Calculated properties

crystal & space group & case & theory & intraband plasma frequency [eV] & experiment \\
\hline
terbium sulfide (TbS$_{2}$) & P4/nmm & - & r2SCAN+rVV10, from the optical spectrum & 5.46 & - \\
Pr$_{3}$SbTe$_{2}$ & Immm & - & r2SCAN+rVV10, from the optical spectrum & 4.62 & - \\
scandium cobalt silicide (Sc$_{2}$Co$_{3}$Si$_{5}$) & Ibam & - & r2SCAN, from the optical spectrum & 2.55 & - \\
C36 Laves phase MgNi$_{2}$ & - & - & r2SCAN+rVV10, from the optical spectrum & 3.48 & - \\
niobium cobalt silicide (Nb$_{2}$Co$_{3}$Si) & P6$_{3}$/mmc & - & r2SCAN, from the optical spectrum & 3.03 & - \\
ZrMnPt$_{6}$ intermetallic & P4/mmm & - & r2SCAN, from the optical spectrum & 4.56 & - \\
MnP-type NiSi & - & - & r2SCAN, from the optical spectrum & 5.41 & plasma energy 3.8 eV (Drude fit to optical constants) \\
holmium ruthenium silicide (HoRuSi) & Pnma & - & r2SCAN, from the optical spectrum & 2.96 & - \\
AuGeTe & Pmn21 & wavelength: 633, thickness: 10 & r2SCAN, from the optical spectrum & 3.85 & - \\
La$_{4}$GeSbTe$_{2}$ & P2/m & wavelength: 633, thickness: 10 & PBEsol, from the optical spectrum & 3.04 & - \\
Hf$_{2}$CN & R-3m & - & r2SCAN, from the optical spectrum & 6.94 & - \\
hafnium chromium silicide (HfCrSi) & Pnma & wavelength: 555, thickness: 200 & PBEsol, from the optical spectrum & 2.55 & - \\